First-principles data

N3NbTa2 (P-6, hexagonal) by MACE-MPA-0 (machine-learned potential) -> elastic constant C44 96.02 GPa, isotropic Poisson ratio (VRH) 0.374, vL (polycrystal) 6.388 km s⁻¹, speed of sound (shear waves, polycrystal) 2.865 km s⁻¹, elastic Debye temperature θD 428.0 K
B2 rhodium aluminide by r²SCAN -> theoretical energy band gap 0.00 eV
tetragonal diplatinum silicide, pressurized to 3 GPa by r²SCAN -> average volume per atom 15.3 Å³/atom [observed: Pt2Si (I4/mmm) at ambient pressure: volume = 15.49 Å³/atom (diffraction)]
SeTe3Zn4 (P-4m2, tetragonal) by PBEsol0 -> theoretical energy band gap 2.51 eV
AgCu2Sb (P-6m2) by PET-OMat-S (machine-learned potential) -> bulk modulus 86 GPa
HgMgS2 (P-4m2, tetragonal), under biaxial strain of -1% in the (001) plane by HSE -> theoretical energy band gap 2.10 eV
MgPbSe2 (P4/mmm) by SCAN -> average volume per atom 25.4 Å³/atom
InN2Sc (R3m, rhombohedral) by DFT-LDA -> average volume per atom 14.5 Å³/atom